Computed values

[rev-vdW-DF2] zincblende GaN: average volume per atom = 11.6 Å³/atom; vs experiment: GaN (P63mc): volume = 11.52 Å³/atom (diffraction)